Simulation summary

Sc2CdIn (space group Fm-3m) by r2SCAN (remark: without LO-TO splitting) -> highest-frequency Γ mode without LO–TO splitting 200 cm⁻¹
AgBiCaSr (space group F-43m) by MACE-MPA-0 (machine-learned potential) (remark: without LO-TO splitting) -> highest-frequency Γ mode without LO–TO splitting 127 cm⁻¹
As2BiCd2SbSn2 (space group C2), under 2 GPa pressure by r2SCAN (remark: without LO-TO splitting) -> highest-frequency Γ mode without LO–TO splitting 214 cm⁻¹
AgInRuH6 (space group P312) by r2SCAN (remark: without LO-TO splitting) -> highest-frequency Γ mode without LO–TO splitting 1817 cm⁻¹
FeNi7 (space group Fm-3m) by MACE-MPA-0 (machine-learned potential) (remark: without LO-TO splitting) -> highest-frequency Γ mode without LO–TO splitting 284 cm⁻¹
alpha-Bi, +0.8% equibiaxial strain in (11-20) by HSE06 (remark: without LO-TO splitting) -> highest-frequency Γ mode without LO–TO splitting 117 cm⁻¹; vs measured: unstrained Bi (rhombohedral, R-3m): highest zone-centre phonon 90 cm⁻¹ (single crystal, 300 K, Raman scattering)
alpha-HgS, +1.6% equibiaxial strain in (11-20) by rVV10 (remark: without LO-TO splitting) -> highest-frequency Γ mode without LO–TO splitting 312 cm⁻¹; vs measured: unstrained HgS (P3121): highest zone-centre phonon 342 cm⁻¹ (Raman and infrared spectroscopy)
L12 AgPt3, under uniaxial strain of -0.8% in the [001] direction by r2SCAN (remark: without LO-TO splitting) -> highest-frequency Γ mode without LO–TO splitting 200 cm⁻¹
AlW (space group P4/nmm), at the lattice parameters of WSi by LDA (remark: without LO-TO splitting) -> highest-frequency Γ mode without LO–TO splitting 425 cm⁻¹
RhAg4 (space group I4/m), +1.2% uniaxial strain along [001] by PET-OMat-S (machine-learned potential) (remark: without LO-TO splitting) -> highest-frequency Γ mode without LO–TO splitting 164 cm⁻¹
MoW3 (space group Cmmm), at the lattice parameters of W3Cr by PBEsol (remark: without LO-TO splitting) -> highest-frequency Γ mode without LO–TO splitting 284 cm⁻¹
Al8YZr3 (space group R3m) by PBEsol (remark: without LO-TO splitting) -> highest-frequency Γ mode without LO–TO splitting 464 cm⁻¹